First-principles data

Formula; Space group; Theory; Result; expt.
ZrTa2Si2; P4/mbm; MACE-MPA-0 (machine-learned potential); "elastic constant C44 140.1 GPa; Poisson's ratio (Hill average) 0.225; longitudinal speed of sound in a polycrystal 5.477 km/s; transverse speed of sound in a polycrystal 3.264 km/s; elastic Debye temperature 423.4 K"; -
Ti3TaIn2C2; P3m1, #156; MACE-MPA-0 (machine-learned potential); "elastic constant C44 66.22 GPa; Poisson's ratio (Hill average) 0.276; longitudinal speed of sound in a polycrystal 5.661 km/s; transverse speed of sound in a polycrystal 3.151 km/s; elastic Debye temperature 419.6 K"; -
Cu2ZnSnS4; I-42m; PET-MAD-S 1.6 (machine-learned potential); "elastic constant C44 41.64 GPa; Poisson's ratio (Hill average) 0.324; longitudinal speed of sound in a polycrystal 4.927 km/s; transverse speed of sound in a polycrystal 2.515 km/s; elastic Debye temperature 309.8 K"; Cu2ZnSnS4 (I-4): Debye temperature = 302 K (single crystal, calorimetric, heat capacity below 7 K)
La3FeGa3Ge2; P-62m; PET-OMat-S (machine-learned potential); "elastic constant C44 63.26 GPa; Poisson's ratio (Hill average) 0.254; longitudinal speed of sound in a polycrystal 4.090 km/s; transverse speed of sound in a polycrystal 2.348 km/s; elastic Debye temperature 276.4 K"; -
AgCu2PSe4; I-42m, #121; DFT (PBEsol); "elastic constant C44 25.26 GPa; Poisson's ratio (Hill average) 0.366; longitudinal speed of sound in a polycrystal 4.142 km/s; transverse speed of sound in a polycrystal 1.906 km/s; elastic Debye temperature 230.8 K"; -
Cs2PdH4; I4/mmm; DFT (PBEsol); "elastic constant C44 5.62 GPa; Poisson's ratio (Hill average) 0.323; longitudinal speed of sound in a polycrystal 2.263 km/s; transverse speed of sound in a polycrystal 1.157 km/s; elastic Debye temperature 134.5 K"; -
MgZnSe2; I-42d, #122; PET-OMat-S (machine-learned potential); "elastic constant C44 29.17 GPa; Poisson's ratio (Hill average) 0.315; longitudinal speed of sound in a polycrystal 4.383 km/s; transverse speed of sound in a polycrystal 2.280 km/s; elastic Debye temperature 258.8 K"; -
Ga6Al2P5Sb3; R3m, #160; PET-OMAD-S (machine-learned potential); "elastic constant C44 31.06 GPa; Poisson's ratio (Hill average) 0.279; Vickers hardness (empirical estimate) 5.060 GPa"; -
Si4GeSn3; P3m1, #156; PET-OMAD-S (machine-learned potential); "elastic constant C44 27.66 GPa; Poisson's ratio (Hill average) 0.280; Vickers hardness (empirical estimate) 4.761 GPa"; -
LaYO2Te; I4mm; r2SCAN meta-GGA; "elastic constant C44 14.71 GPa; Poisson's ratio (Hill average) 0.314; longitudinal speed of sound in a polycrystal 4.449 km/s; transverse speed of sound in a polycrystal 2.315 km/s; elastic Debye temperature 280.4 K"; -
Ta8RuAlC6; P-6m2, #187; PET-MAD-S 1.6 (machine-learned potential); "elastic constant C44 111.0 GPa; Poisson's ratio (Hill average) 0.287"; -
LaYScAlO6; R3, #146; SevenNet-l3i5+D3(BJ) (machine-learned potential); "elastic constant C44 51.76 GPa; highest zone-centre vibration of the computed cell 664.7 cm⁻¹; energy of mixing from LaSc2AlO6 and LaY2AlO6 in the R3 structure 51.11 meV/atom; Poisson's ratio (Hill average) 0.307; longitudinal speed of sound in a polycrystal 6.687 km/s; transverse speed of sound in a polycrystal 3.527 km/s"; -